Task: estimate the PBEsol result for LiBiSSe (R3m).
Answer: volume per atom 22 Å³ per atom

Q: What does PBEsol give for YTeCl (P4/nmm)?
A: The volume per atom is 24 Å³ per atom.

Task: estimate the LAK result for Sn3N4 (R-3m).
Answer: volume per atom 14 Å³ per atom

Task: estimate the HSE06 result for Ni2B (I4/mcm) (+2% biaxial strain in the (001) plane).
Answer: volume per atom 9 Å³ per atom
In experiments on unstrained Ni2B (I4/mcm), the volume is 8.82 Å³/atom (diffraction).